Calculated properties

Calculations on SnInI₃ in #12 with BEEF-vdW yield a volume of 45 Å³ per atom.
Calculations on BiSbNb₂O₈ in #82 with SevenNet-0 (machine-learned potential) yield a volume of 14 Å³ per atom.
With HSE06+D3, we obtain for AsCl₂Br in #1 (at 6 GPa) a volume of 24 Å³ per atom.
With r2SCAN+rVV10+SOC, we obtain for Ga4NP2As in Pmm2 a volume of 18 Å³ per atom.
Calculations on rock salt CaO in #225 (at 12 GPa) with PBEsol yield a volume of 12 Å³ per atom. In the lab, CaO (Fm-3m) at ambient pressure shows a volume of 13.91 Å³/atom (diffraction).
With PET-OMat-S (machine-learned potential), we obtain for Zr₄GeSn₃ in #215 a volume of 34 Å³ per atom.
With PBEsol, we obtain for SrBa in #227 a volume of 55 Å³ per atom.
With HSE06, we obtain for GaCuNiPd in #119 a volume of 13 Å³ per atom.
With PET-MAD-S 1.6+D3(BJ) (machine-learned potential), we obtain for white P in P-1 (at 0.5 GPa) a volume of 25 Å³ per atom. When P (P-1) at ambient pressure is measured, the volume is 26.47 Å³/atom (158 K, diffraction).
With MS-B86bl, we obtain for wurtzite CdSe in P63mc (-1.5% uniaxial strain along [11-20]) a volume of 29 Å³ per atom. In experiments on unstrained CdSe (P63mc), the volume is 28.05 Å³/atom (diffraction).
Calculations on In₂MgSiO₆ in #148 with PBEsol yield a volume of 10 Å³ per atom.
Calculations on Ir₂BaSb₂ in #139 with PET-OMat-S (machine-learned potential) yield a volume of 26 Å³ per atom.
With r2SCAN+rVV10, we obtain for Pb₃Sb₂S₄Te₂ in #166 a volume of 28 Å³ per atom.
With PET-OMat-S (machine-learned potential), we obtain for Heusler InNi₂Zr a volume of 16 Å³ per atom.
With SevenNet-0 (machine-learned potential), we obtain for Rb3LaBr6 in R-3 a volume of 47 Å³ per atom.
Calculations on CuNiRhTi in #47 with MACE-MPA-0 (machine-learned potential) yield a volume of 13 Å³ per atom.
With N12-SX, we obtain for Mg₂SrP₂ in #164 (+0.8% uniaxial strain along [0001]) a volume of 23 Å³ per atom.
With r2SCAN, we obtain for CaSrF₂Br₂ in #2 a volume of 26 Å³ per atom.
With HSE06, we obtain for D022 TaAl3 in I4/mmm (+2% biaxial strain in the (001) plane) a volume of 16 Å³ per atom. In the lab, unstrained TaAl3 (I4/mmm) shows a volume of 15.75 Å³/atom (293 K, diffraction).
Calculations on wolframite-type ScNbO4 in P2/c (+3% biaxial strain in the (001) plane) with CHGNet 0.3.0 (machine-learned potential) yield a volume of 12 Å³ per atom.
Calculations on Tl₂Zn₅S₈ in #119 with PET-OMat-S (machine-learned potential) yield a volume of 23 Å³ per atom.
With vdW-DF-cx, we obtain for InHgCuTe₃ in #8 a volume of 32 Å³ per atom.
With rVV10, we obtain for SiSSe in Ima2 (at 4 GPa) a volume of 23 Å³ per atom.
With r2SCAN+D3(BJ), we obtain for Be₆S₅O in #157 a volume of 13 Å³ per atom.
Calculations on Zr3Pd4As4 in I-42m with r2SCAN yield a volume of 20 Å³ per atom.
With MS1, we obtain for PdBaTe in #216 a volume of 30 Å³ per atom.
Calculations on AlBN₂ in #115 with LDA yield a volume of 8 Å³ per atom.
With r2SCAN, we obtain for BeO in P42/mnm (+1.5% uniaxial strain along [100]) a volume of 7 Å³ per atom. When unstrained BeO (P42/mnm) is measured, the volume is 6.97 Å³/atom (diffraction).
With rMS-RPBEl, we obtain for Sr₂KAsO in #123 a volume of 26 Å³ per atom.
With HSE06, we obtain for PdP₂O₆ in #53 (+1.5% uniaxial strain along [100]) a volume of 14 Å³ per atom. In experiments on unstrained PdP2O6 (Pmna), the volume is 13.41 Å³/atom (diffraction).
With r2SCAN, we obtain for AlSc₃N₄ in #221 (at 10 GPa) a volume of 10 Å³ per atom.
Calculations on SnSi₅ in #119 with WC yield a volume of 22 Å³ per atom.